Simulation summary

crystal & space group & theory & volume [Å³/atom] & measured \\
\hline
Tl2BeSnSe4 & I-4 & r2SCAN+rVV10 & 27 & - \\
tetragonal TaRhPd & I4mm, tetragonal & r²SCAN & 16 & - \\
trigonal Ni3Zn2Ga & P-3m1, trigonal & r²SCAN & 12 & - \\
trigonal BaTbPuO6 & P-31c, trigonal & r²SCAN & 18 & - \\
CaCoGa2 & Cmcm & r²SCAN & 18 & - \\
Sr2Pd4AgBi3 & P-4m2 & r2SCAN+rVV10 & 24 & - \\
Ti2PdSn & I4/mmm & r²SCAN & 17 & - \\
cubic Mn3SeS3 & I-43m, cubic & r²SCAN & 19 & - \\
cubic Cs2LiCr(CN)6 & Fm-3m, cubic & r²SCAN & 19 & Cs2LiCr(CN)6 (P21/c): volume 19.45 Å³/atom (diffraction) \\
orthorhombic FeAlTiO5 & Cmc21, orthorhombic & r2SCAN+U & 11 & - \\
monoclinic CaMgSn & P21/m, monoclinic & r²SCAN & 27 & CaMgSn (Pnma): volume 26.68 Å³/atom (diffraction) \\
La6PSe5 & C2/m & r2SCAN+rVV10 & 28 & - \\